Calculated properties

According to LDA, As1 Ga1 P2 Se6 [P21, monoclinic] (biaxially strained by +1% in the (100) plane) has a calculated min. direct gap of 0.549 eV.
At the PBE level, CCTO (CaCu3Ti4O12) (biaxially strained by -0.75% in the (001) plane) shows a V/N of 10.3 Å³ per atom. Measurements on unstrained CaCu3Ti4O12 (Im-3) find a volume of 10.15 Å³/atom (diffraction).
According to CHGNet 0.3.0 (machine-learned potential), Au3 Pd1 [P-6m2, hexagonal] has a second-order elastic constant C44 of 5.49 GPa, a VRH Poisson's ratio of 0.470, a polycrystalline longitudinal sound velocity of 2.765 km s⁻¹, a polycrystalline transverse sound velocity of 0.656 km s⁻¹ and a ΘD (elastic) of 86.10 K.
According to PBE, Ge2 Ta1 W1 [P4/mmm, tetragonal] has a calculated density of 11.99 g cm⁻³, a mean nearest-neighbour (NN) spacing of 2.601 Å, a unit-cell edge length a of 3.684 Å, a c of 5.203 Å and an average of the 6 shortest interatomic distances from the Ge site of 2.604 Å.
According to rev-vdW-DF2, Na1 O3 P1 [R3m, rhombohedral] has a lowest zone-center optical phonon frequency (negative if imaginary) of -95.49 cm^-1.
According to PET-MAD-S 1.6+D3(BJ) (machine-learned potential), ordered AlP0.25As0.75 [Pmm2, orthorhombic] (biaxially strained by +0.75% in the (001) plane) has a V/N of 22.1 Å³ per atom.
At the PBE level, SrMgOsO4 [I4mm] (remark: doubtful: it includes the strain energy of another functional's geometry) shows a formation energy per atom of -1.79 eV/atom.
At the WC level, Bi1 Cl12 Cs4 Ta1 [R-3m, rhombohedral] (biaxially strained by +1% in the (0001) plane, cell otherwise fixed) shows a hole eff. mass (directional harmonic avg.) of 3.609 m₀.
According to LDA, La2Ag3Cu3Al4 [Amm2] (remark: doubtful: it includes the strain energy of another functional's geometry) has a formation energy per atom of -0.34 eV/atom.
At the GW (G0W0 from PBEsol) level, anatase-type ZrO2 [I41/amd] (+1.5% uniaxial strain along [001]) shows a calculated VBM–CBM gap of 5.83 eV. Measurements on unstrained ZrO2 (phase not stated) find a band gap of 5.7 eV (approximate).
According to r2SCAN, Pt1 S1 [P42/mmc, tetragonal] (biaxially strained by +0.5% in the (100) plane) has a calculated min. direct gap of 0.755 eV. Experiment gives Pt1 S1 (tetragonal, B17, P42/mmc) a band gap of 0.64 eV (polycrystal, thermal gap, p-type).
According to PET-OMAD-S (machine-learned potential), InGa2Al2As5 [Cm] (-1% uniaxial strain along [010]) has a ΔE vs. the undeformed cell of 0.724 meV/atom and a σ (uniaxial, tension positive) of -0.938 GPa.
At the PBEsol+U level, Hf1 O4 Si1 [Cmmm, orthorhombic] shows a V/N of 10.1 Å³ per atom. Measurements on Hf1 O4 Si1 (I41/amd) find a volume of 10.73 Å³/atom (diffraction).
According to MS2, a two-dimensional (2D) nanosheet of Ca1 H2 O2 has an electron band mass of 0.76 m₀.
At the PBEsol level, Ag1 Cl2 Li1 [R-3m, rhombohedral] (uniaxial [1-100] strain of -1.6%) shows a ΔE vs. the undeformed cell of 0.494 meV/atom and a σ (uniaxial, tension positive) of -0.492 GPa.
According to PBEsol, Cd2 S3 Sn1 [P-3m1, trigonal] has a unit-cell edge length a of 3.909 Å, a c of 9.506 Å, a calculated density of 5.803 g cm⁻³ and a mean nearest-neighbour (NN) spacing of 2.737 Å.
According to LDA, ordered Sn0.5Ge0.5S [Pmn21, orthorhombic] (cell parameters taken from SnGeSe2) has a calculated min. direct gap of 1.155 eV.
At the SevenNet-l3i5 (machine-learned potential) level, B2 Co1 Fe1 Ni2 [Fmm2, orthorhombic] shows a V/N of 8.8 Å³ per atom.
At the PBEsol level, ordered In0.6Ga0.4P [R3m, rhombohedral] (biaxially strained by -3% in the (0001) plane) shows a unit-cell edge length a of 3.910 Å, a c of 50.41 Å, a calculated density of 4.768 g cm⁻³, a mean nearest-neighbour (NN) spacing of 2.401 Å, a d_min(In–first shell) of 2.470 Å and a longest In bond length in the first coordination shell of 2.535 Å.
According to MACE-MPA-0 (machine-learned potential), ordered Mg0.25Cd0.75S [P3m1, trigonal] has a V/N of 25.5 Å³ per atom.
At the PBE level, Ge6 Mo5 Pb1 [P3m1, trigonal] shows a V/N of 20.5 Å³ per atom.
At the rev-vdW-DF2 level, In4AlAs5 [R3m] shows a V/N of 28.3 Å³ per atom.
According to PBE+D3(BJ), MoSSe [P-6m2] (remark: without LO-TO splitting) has a highest-frequency Γ mode without LO–TO splitting of 455 cm^-1. Experiment gives MoSSe (Janus 2H-type monolayer, P3m1) a highest zone-centre phonon of 444 cm⁻¹ (monolayer, 10 K, Raman).
At the vdW-DF level, a two-dimensional (2D) nanosheet of Bi1 Ge1 S4 Sb1 (uniaxial ΔL/L0 = +2% along the in-plane direction orthogonal to a shortest lattice vector) (remark: doubtful) shows a work function Φ of 6.35 eV.